Computed values

When ordered In₀.₂₅Ga₀.₅Al₀.₂₅P (P4̄2m) is calculated with PET-MAD-S 1.6 (machine-learned potential), the polycrystalline shear modulus in the Voigt-Reuss-Hill approximation is 42.60 GPa, the E_VRH is 107.5 GPa, the elastic stiffness c11 is 112.4 GPa, the elastic stiffness c12 is 55.30 GPa, the elastic stiffness c13 is 56.15 GPa and the elastic stiffness c33 is 115.3 GPa.
We ran rev-vdW-DF2 on Pt₂SnS₄Se₂ (P3m1) and found that its V/N is 20.7 Å^3/atom.
We ran M06-SX on AgSeO₂F (P2₁/m) and found that its calculated lowest direct band-gap energy E_dir is 4.506 eV.
We ran LDA on C₂N₄O₄S₃ (C2/c) (under 4.5 GPa pressure) and found that its calculated VBM–CBM gap is 1.37 eV.
We ran r²SCAN+rVV10 on AgIrHf (Cmcm) and found that its calculated VBM–CBM gap is 0.00 eV.
When KFr₃Br₄ (Cmmm) (uniaxial strain ∥ [010]: +3%) is calculated with HSE06 (remark: doubtful), the direction-averaged hole mass mh (harmonic mean) is 1.367 mₑ.
When YbGa2P2 (P-3m1) is calculated with mBEEF, the N(E) within ~0.2 eV of EF is 0.248 states/eV per atom.
When GeSi₅ (R32) is calculated with r2SCAN, the elastic Debye temperature θD is 579.1 K.
When Sc4SiGe3 (P-1) (P-1 order with 50% unlike pairs) is calculated with PET-OMAD-S (machine-learned potential), the polycrystalline shear modulus in the Voigt-Reuss-Hill approximation is 63.58 GPa, the E_VRH is 156.1 GPa, the highest Γ-point phonon frequency of the simulation cell is 339.6 cm-1, the energy relative to the ordered Cm structure is -0.198 meV per atom, the polycrystalline Poisson's ratio ν (Hill average) is 0.228 and the vL (polycrystal) is 6.113 km s⁻¹.
We ran PBEsol on stannite Cu2CdGeSe4 (I-42m) (+2.4% uniaxial strain along [110]) and found that its E_strain is 2.602 meV per atom and its uniaxial stress σ (positive in tension) is 1.652 GPa.
We ran r2SCAN on Pb₅Cu₄Y₂ (I4/mmm) and found that its N(E) within ~0.4 eV of EF is 0.453 states/eV per atom.
When Cd₈Mg (I4/mmm) is calculated with PBEsol, the N(E) within ~0.2 eV of EF is 0.355 states/eV per atom.
When YLaO₃ (R3) is calculated with M06-2X (remark: doubtful: a label or description may not fit the structure that was computed), the calculated VBM–CBM gap is 7.87 eV.
We ran r²SCAN+D3(BJ) on C18H8N4O2 (C2/m) (at 2 GPa) and found that its V/N is 8.8 Å^3/atom. In the lab, C18H8N4O2 (C2/m) at ambient pressure shows a volume of 10.04 Å³/atom (296 K, diffraction).
When GdSH (P4/nmm) (under 2 GPa pressure) is calculated with r2SCAN, the net magnetic moment μ is 2.33 μB per atom.
We ran PET-OMat-S (machine-learned potential) on Cd₂CuC₁₀N₄O₈H₁₄Cl₄ (P1̄) and found that its V/N is 13.2 Å^3/atom. Measurements on Cd2CuC10N4O8H14Cl4 (P-1) find a volume of 12.39 Å³/atom (190 K, diffraction).
We ran LDA on OsCs₃S₄ (I4/mmm) and found that its N(E) within ~0.2 eV of EF is 0.896 states/eV per atom and its maximum site-projected spin moment is 0.000 Bohr magnetons.
When LiAs₃O₈ (C2/m) is calculated with PBEsol, the V/N is 12.0 Å^3/atom.
We ran HSE06 on GeBi₂Te₄ (R3̄m) (ordered R3̄m structure with 20% unlike-atom pairs) (remark: doubtful: it includes the strain energy of another functional's geometry) and found that its total energy minus that of the R3̄m configuration in which 40% of pairs are unlike is 17.76 meV per atom.
When PtMn₃N (P4̄m2) is calculated with PBEsol, the bulk modulus is 179 GPa.
We ran HSE06 on Sn₂Nb₆As (P6̄2m) and found that its N(E) within ~0.2 eV of EF is 0.666 states/eV per atom.
When ordered Rb₀.₂₅K₁.₇₅O (Imm2) is calculated with r2SCAN, the V/N is 26.3 Å^3/atom.
When InAl4P4As (R3m) is calculated with r2SCAN, the direction-averaged hole mass mh (harmonic mean) is 0.371 mₑ.
We ran LDA on PtSrO₃ (Cmcm) (remark: doubtful) and found that its direction-averaged hole mass mh (harmonic mean) is 1.822 mₑ.
We ran PBEsol on BaSrLuFeO6 (F-43m) and found that its V/N is 12.8 Å^3/atom.
When Ir₂Nb (Fd3̄m) is calculated with PET-OMat-S (machine-learned potential), the bulk modulus is 271 GPa.
We ran PBEsol on ScTiBr₆ (R3̄) and found that its net magnetic moment μ is 0.12 μB per atom.
We ran r2SCAN on Mn6ZnSn (Pm) (at 4 GPa) (remark: doubtful: the cell isn't fully relaxed) and found that its net magnetic moment μ is 0.02 μB per atom.
We ran HSE06 on Co₂RbSe₂ (I4/mmm) and found that its calculated VBM–CBM gap is 0.00 eV.
When Ga₂Ag₇ (P3̄m1) (uniaxial strain ∥ [0001]: +2%) is calculated with r2SCAN, the cell parameter a is 4.549 Å, the unit cell dimension c is 8.635 Å, the ρ_calc is 9.600 g cm⁻³, the average nearest-neighbor distance is 2.753 Å, the smallest first-neighbour distance of silver is 2.700 Å and the largest Ag–ligand distance in the first coordination shell is 3.428 Å.
When Rb3TcO4 (I-42m) (+1% uniaxial strain along [100]) is calculated with PBEsol, the me* is 1.47 mₑ.
We ran HSE06 on CdSe (P4₂/mnm) (under biaxial strain of +3% in the (100) plane) (remark: doubtful: two programs disagree under PBEsol) and found that its E_strain is 8.701 meV per atom.